According to SevenNet-0 (machine-learned potential), monoclinic AlIn5P6 in Cm, #8 has a heat of formation of -0.28 eV per atom.
According to PBE0@PBE, a two-dimensional crystal of Sb2SeTe2 (-0.75% uniaxial strain along a shortest lattice vector) (remark: doubtful) has an ionization potential of 5.44 eV.
According to PBEsol, PtCoGeSi in Pmn21 has a heat of formation of -0.53 eV per atom.
At the PBEsol level, orthorhombic Cu2Pt in Immm, #71 shows a calculated E_gap of 0.00 eV.
At the PW91 level, hexagonal S2ScTa in P-6m2, #187 shows a V/N of 20.1 Å³/atom.
According to PET-OMat-S (machine-learned potential), CrTaO4 in Cmmm has a compression modulus of 204 GPa. As measured, CrTaO4 (alloy, P42/mnm) has a bulk modulus of 181 GPa.
At the PBEsol level, K2PtH6 in Fm-3m shows a static k value of 5.6.
According to PBEsol, MgHfSc2 in Pmm2 (at 8 GPa) has a DOS near E_F (about ±0.2 eV) of 1.261 states/eV per atom.
According to PET-MAD-S 1.6 (machine-learned potential), AgInTe2 in R3m has a heat of formation of -0.32 eV per atom. Experimentally, AgInTe2 (I-42d) has a formation enthalpy of -115 kJ/mol (at 298 K, by electromotive force measurements).
According to PBE, orthorhombic CLi in Immm, #71 (-1.5% biaxial strain in the (100) plane) has a lowest optical-branch frequency at the BZ center (negative for an imaginary mode) of 282.5 1/cm, a relative permittivity ε_r (electronic contribution, averaged over directions) of 3.353 and a long-wavelength index of refraction (isotropic average) of 1.831.
According to mBJ, pyrophanite (MnO3Ti) in R-3, #148 (remark: not the ground state) has a largest single-site spin moment (m_max) of 4.479 μ_B. When it is measured, the ordered moment is 4.55 μB (powder, for Mn, 4.2 K, neutron diffraction).
According to PW91, L12-ordered Fe3Pt (at 3 GPa) has a net spin moment of 2.09 Bohr magnetons per atom. When Fe0.75Pt0.25 (Pm-3m) at ambient pressure is measured, the saturation moment per atom is 2.15 μB.